| Formula | Space group | Case | Method | Remark | Result | measured |
|---|---|---|---|---|---|---|
| thortveitite-type lutetium disilicate | - | (001) plane strained biaxially by +3% | optB88-vdW | - | m_e* 0.49 m0 | - |
| orthorhombic In2AlGaN3As | No. 38 | - | LDA | - | atomic volume 16 Å^3/atom | - |
| cubic caesium iodide | No. 225 | (001) plane strained biaxially by -1.5% | MACE-MPA-0 (machine-learned potential) | - | atomic volume 57 Å^3/atom | unstrained CsI (Pm-3m): volume = 47.62 Å³/atom (diffraction) |
| orthorhombic CaFeV3O8 | No. 36 | - | PBE+U | - | formation energy per atom -2.4 eV atom⁻¹ | - |
| monoclinic InGa2Al3As6 | No. 8 | (001) plane strained biaxially by -1.5% | GGA-PBEsol | - | strain energy 5.250 meV per atom; mean in-plane stress σ_∥ (positive = tensile) -2.361 GPa | - |
| trigonal MgZn2Se3 | No. 156 | - | GGA-PBE | - | formation energy per atom -0.9 eV atom⁻¹ | - |
| cubic carbon | No. 227 | uniaxially strained by -2% along [001] | LDA | without LO-TO splitting | highest Γ-point phonon frequency 1354 1/cm | unstrained C (diamond, Fd-3m): highest zone-centre phonon = 1331 cm⁻¹ (Raman) |
| orthorhombic FeGeSi | No. 46 | [001], [100] shear strain component = +3.6% | GGA-PBEsol | - | magnetic moment 0.4 μB/atom | - |
| ZrTa2NbN4 | P2/m | - | r²SCAN+rVV10 | - | atomic volume 11 Å^3/atom | - |
| cubic CdZn3Se4 | No. 215 | (001) plane strained biaxially by -0.8% | MACE-MPA-0 (machine-learned potential) | - | atomic volume 25 Å^3/atom | - |
| hexagonal NaLiBa2P2 | No. 189 | - | PBE+D3(BJ) | - | calculated energy gap 0.8 eV | - |
| monoclinic CaCdCl4 | No. 10 | - | PBE+D4 | - | B_0 20 GPa | - |
| zinc monoselenide | - | - | GGA-PBE | - | cell length a 5.731 Å; crystal density 5.093 g/cm^3; mean nearest-neighbour distance 2.482 Å; shortest Se–X distance (X in the first shell) 2.482 Å; maximum distance from Se to its first-shell neighbors 2.482 Å | a = 5.669 Å (cubic), density = 5.27 g/cm³ (Irtran 4) |
| rutile (titanium(IV) oxide) | - | ε = +2% along [001], all other strain components zero | rSCAN | - | strain energy 5.961 meV per atom; uniaxial stress (tension positive) 9.738 GPa | - |
| monoclinic Li3Co2NiO6 | No. 12 | (001) plane strained biaxially by -0.8% | GGA-PBEsol | - | magnetic moment 0.1 μB/atom | - |
| hexagonal Ti4ZnSiC2 | No. 187 | - | GGA-PBEsol | - | atomic volume 13 Å^3/atom | - |
| rhombohedral Ge5Si9 | No. 160 | -4.5% (0001) biaxial strain, out-of-plane dimension fixed | GGA-PBEsol | - | strain energy 64.06 meV per atom; mean in-plane stress σ_∥ (positive = tensile) -11.73 GPa | - |
| cubic Ba2ZnSO6 | No. 225 | - | MACE-MPA-0 (machine-learned potential) | doubtful: the cell is unstable against strain in DFT | elastic constant C11 22.53 GPa; elastic constant C12 159.5 GPa; elastic constant C44 95.55 GPa | - |
| w-BN | P63mc | -0.8% uniaxial strain along [11-20] | GFN1-xTB (tight binding) | - | atomic volume 6 Å^3/atom | unstrained BN (F-43m): volume = 5.91 Å³/atom (diffraction) |
| NiCuAl2 | P4/mmm | +1% biaxial strain in the (100) plane | GGA-PBE | - | density of states within about 0.2 eV of the Fermi energy 0.229 states/eV per atom; average v_F 9.180 10⁵ m/s; strain energy 1.395 meV per atom; mean in-plane stress σ_∥ (positive = tensile) 1.809 GPa | - |
| monoclinic Zn3Bi2S2Cl8 | No. 12 | (001) plane strained biaxially by -1.5% | PBE+D3(BJ) | - | maximum distance from Bi to its first-shell neighbors 3.064 Å; strain perpendicular to the (001) plane 1.362 % | - |
| tetragonal CdHgI4 | No. 115 | (001) plane strained biaxially by -1.5% | PBE+D3(BJ) | - | softest optical mode frequency at q = 0 (negative if unstable) 15.06 1/cm | - |
| MnBiSbS4 | - | isolated sheet | LAK | doubtful | valence band maximum below the vacuum level 5.5 eV | - |
| orthorhombic CoPt2Ni | No. 47 | (001) plane strained biaxially by -4.5% | GGA-PBEsol | - | atomic volume 12 Å^3/atom | - |
| As2S3 | - | sheet, on the lattice of As2Se3 | GGA-PBE | - | calculated lowest direct band-gap energy E_dir 0.781 eV | - |
| cubic Au2Bi | No. 227 | under an applied pressure of 1 GPa | LDA | - | calculated energy gap 0.0 eV | Au2Bi (Fd-3m) at ambient pressure: band gap = 0 eV (a metal, no gap) |
| indium monophosphide | - | - | GGA-PBE | - | atomic volume 26 Å^3/atom | volume = 25.03 Å³/atom (diffraction) |
| tetragonal Li2SrGeS4 | No. 121 | (001) plane strained biaxially by +1.6% | GGA-PBE | - | m_e* 0.44 m0 | - |
| anti-CdCl2-type dicesium oxide | - | (0001) plane strained biaxially by -1.2% | r²SCAN+D3(BJ) | - | softest optical mode frequency at q = 0 (negative if unstable) 52.68 1/cm; relative permittivity ε_r (electronic contribution, averaged over directions) 4.122; long-wavelength refractive index n_∞ averaged over polarisation directions 2.030 | - |
| cubic rubidium hexachloroplumbate(IV) | No. 225 | - | PET-OMAD-S (machine-learned potential) | - | atomic volume 30 Å^3/atom | volume = 29.46 Å³/atom (diffraction) |
| MgZnSn2O6 | R3 | -1% biaxial strain in the (0001) plane | PBE+D3 | - | strain energy 2.513 meV per atom; mean in-plane stress σ_∥ (positive = tensile) -3.396 GPa | - |
| trigonal Ga2NAs | No. 156 | (0001) plane strained biaxially by +1.2% | r²SCAN | - | strain perpendicular to the (0001) plane -0.608 % | - |